{"formula": "TiYO3", "sg": "P3m1", "case": "external pressure of 10 GPa", "observed": "TiYO3 (Pnma) at ambient pressure: volume = 11.55 Å³/atom (293 K, diffraction)", "xc": "PET-OMat-S (machine-learned potential)", "V/N [A^3/atom]": 11.3}
{"formula": "beta-tin monosulfide", "sg": "Cmcm", "observed": "SnS (Pnma): volume = 24.54 Å³/atom (diffraction)", "xc": "DFT (LDA)", "V/N [A^3/atom]": 22.7}
{"formula": "GeSi13", "sg": "R3m", "case": "uniaxially strained by -2% along [1-100]", "xc": "DFT-PBE", "V/N [A^3/atom]": 20.4}
{"formula": "K2TiTeO6", "sg": "Amm2", "xc": "DFT (r2SCAN)", "V/N [A^3/atom]": 12.3}
{"formula": "Ta6AgAl", "sg": "Pm-3", "xc": "PET-OMat-S (machine-learned potential)", "V/N [A^3/atom]": 17.8}
{"formula": "PtTl4", "sg": "Im-3m", "case": "external pressure of 2 GPa", "xc": "DFT-PBEsol", "V/N [A^3/atom]": 27.0}
{"formula": "Ga2NP", "sg": "P3m1", "case": "(0001) plane strained biaxially by -1.5%", "xc": "DFT (LDA)", "V/N [A^3/atom]": 15.0}
{"formula": "CsCl-type LuAu", "observed": "volume = 21.35 Å³/atom (diffraction)", "xc": "DFT-PBE", "V/N [A^3/atom]": 22.1}
{"formula": "K2Co3Ge5O14", "sg": "P-1", "xc": "PBE+U", "V/N [A^3/atom]": 13.9}
{"formula": "ordered In1.5Al0.5O3", "sg": "R3", "xc": "DFT-PBE", "V/N [A^3/atom]": 12.2}
{"formula": "HfMoFe2Sb2", "sg": "R3m", "case": "(0001) plane strained biaxially by +0.5%", "xc": "PET-OMAD-S (machine-learned potential)", "V/N [A^3/atom]": 17.3}
{"formula": "Mg6SeTe5", "sg": "Cmmm", "xc": "MACE-MPA-0 (machine-learned potential)", "V/N [A^3/atom]": 25.9}
{"formula": "ordered Ca0.5Sr0.5SnO3", "sg": "P4/mmm", "xc": "MACE-MPA-0 (machine-learned potential)", "V/N [A^3/atom]": 13.7}
{"formula": "NaInClI", "sg": "R3m", "case": "external pressure of 2 GPa", "xc": "DFT-PBE", "V/N [A^3/atom]": 30.4}
{"formula": "WSO6", "sg": "P4/mmm", "xc": "DFT-PBEsol", "V/N [A^3/atom]": 12.0}
{"formula": "ordered Si2.5Ge0.5C2", "sg": "R3m", "case": "external pressure of 4 GPa", "xc": "GFN1-xTB (tight binding)", "V/N [A^3/atom]": 13.2}
{"formula": "GaSe (gallium selenide)", "sg": "Fm-3m", "observed": "GaSe (P63/mmc): volume = 24.13 Å³/atom (diffraction)", "xc": "DFT-PBE", "V/N [A^3/atom]": 21.1}
{"formula": "1T-platinum diselenide", "observed": "volume = 20.18 Å³/atom (diffraction)", "xc": "PBE+D3(BJ)", "V/N [A^3/atom]": 19.8}
{"formula": "NbP (niobium phosphide)", "sg": "I4_1md", "case": "uniaxially strained by -3% along [110]", "xc": "DFT-PBEsol", "V/N [A^3/atom]": 15.3}
{"formula": "MoCrGe2S2", "sg": "P2/m", "xc": "DFT-PBEsol", "V/N [A^3/atom]": 17.1}
{"formula": "La2CoCuSb4", "sg": "P-4m2", "xc": "PET-OMat-S (machine-learned potential)", "V/N [A^3/atom]": 24.8}
{"formula": "GaBN2", "sg": "Pmm2", "case": "at 1.5 GPa", "xc": "rev-vdW-DF2", "V/N [A^3/atom]": 10.9}
{"formula": "GaSnB2", "sg": "R-3m", "case": "at 7.5 GPa", "xc": "DFT (LDA)", "V/N [A^3/atom]": 12.4}
{"formula": "Hf2S2SeTe", "sg": "P3m1", "case": "+2.4% biaxial strain in the (0001) plane", "xc": "DFT (LDA)", "V/N [A^3/atom]": 23.6}
{"formula": "KBiO3 (potassium bismuthate)", "sg": "R-3c", "xc": "DFT-PBE", "V/N [A^3/atom]": 15.4}
{"formula": "ordered Sn0.5Ge0.5", "sg": "R3m", "case": "(0001) plane strained biaxially by -0.8%", "xc": "PBE+D3", "V/N [A^3/atom]": 29.9}
{"formula": "ScNbO4 (scandium niobate)", "sg": "P-4m2", "xc": "DFT (LDA)", "V/N [A^3/atom]": 10.0}
{"formula": "ordered Sn0.5Ge0.5Se", "sg": "Pmn2_1", "case": "(010) plane strained biaxially by +3.6%", "xc": "rev-vdW-DF2", "V/N [A^3/atom]": 26.8}
{"formula": "W2MoO9", "sg": "Cmmm", "case": "external pressure of 7.5 GPa", "xc": "DFT-PBE", "V/N [A^3/atom]": 14.7}
{"formula": "HfTiVN3", "sg": "P3m1", "case": "(10-10) plane strained biaxially by +0.8%", "xc": "DFT (r2SCAN)", "V/N [A^3/atom]": 10.1}
{"formula": "CrFe2Ni", "sg": "P4mm", "xc": "DFT-PBE", "V/N [A^3/atom]": 11.3}
{"formula": "InScAl4N6", "sg": "P3m1", "xc": "PET-MAD-S 1.6 (machine-learned potential)", "V/N [A^3/atom]": 11.9}